DFT results

Calculations on PdO$_2$ (palladium oxide) [P4$_2$/mnm, tetragonal] with r2SCAN yield a V/N of 10.7 Å3/atom.
With r2SCAN+U, we obtain for SrCrF$_4$ (strontium chromium fluoride) [I4/mcm, tetragonal] a V/N of 14.7 Å3/atom. In experiments on it, the volume is 14.64 Å³/atom (diffraction).
With r2SCAN, we obtain for Y$_4$AlN$_3$ (yttrium aluminum nitride) [P6$_3$/mmc, hexagonal] a V/N of 17.5 Å3/atom.
With r2SCAN, we obtain for Sr2YSbO6 [P21/c] a V/N of 14.1 Å3/atom.
Calculations on a disordered solid solution of Sr$_4$Hf$_{0.286}$Ti$_{2.714}$O$_{10}$ [I4/mmm, tetragonal] with r2SCAN yield a V/N of 12.8 Å3/atom.
Calculations on NaSbBr4 [C2/c] with r2SCAN+rVV10 yield a V/N of 31.8 Å3/atom.
With r2SCAN, we obtain for a disordered solid solution of Zr$_{0.938}$Cr$_{0.062}$O$_2$ [P2$_1$/c, monoclinic] a V/N of 11.7 Å3/atom.
Calculations on a disordered solid solution of CuIn$_{0.233}$Sc$_{0.767}$O$_2$ [R$\bar{3}$m, rhombohedral] with r2SCAN yield a V/N of 12.9 Å3/atom.
Calculations on FI$_2$La [P6$_3$/mmc, hexagonal] with r2SCAN+rVV10 yield a V/N of 31.1 Å3/atom.
With r2SCAN+rVV10, we obtain for Tl2(SeO3)3 [P21/c] a V/N of 15.2 Å3/atom. In experiments on Tl2(SeO3)3 (P21/c), the volume is 15.23 Å³/atom (120 K, diffraction).
With r2SCAN+rVV10, we obtain for a disordered solid solution of In$_{0.5}$Ga$_{0.5}$Se [P$\bar{6}$m2, hexagonal] a V/N of 27.0 Å3/atom.
With r2SCAN+rVV10, we obtain for C$_5$H$_2$N$_2$O$_6$U [C2/c, monoclinic] a V/N of 11.9 Å3/atom. In the lab, it shows a volume of 12.28 Å³/atom (298 K, diffraction).
Calculations on Sc$_6$FeTe$_2$ (scandium iron telluride) [P$\bar{6}$2m, hexagonal] with r2SCAN yield a V/N of 22.0 Å3/atom.
Calculations on wurtzite ZnS [P63mc] with r2SCAN yield a V/N of 19.6 Å3/atom. Experiment gives ZnS (P63mc) a volume of 19.81 Å³/atom (diffraction).
With r2SCAN, we obtain for CoCuO$_8$P$_2$ [P2$_1$/m, monoclinic] a V/N of 11.8 Å3/atom.
With r2SCAN+rVV10, we obtain for Ca2LaIr [Cmcm] a V/N of 31.0 Å3/atom.